Experimentally, BN (hexagonal (layered), P63/mmc) has a smallest direct gap of 6.42 eV (film, 300 K, photocurrent excitation spectroscopy). When BN (boron nitride) (F-43m) is calculated with GW (G0W0@r2SCAN), the computed minimum direct band gap is 11.57 eV, the quasi-particle pole strength at the valence band top is 0.84 and the QP renormalization factor Z_CBM is 0.86.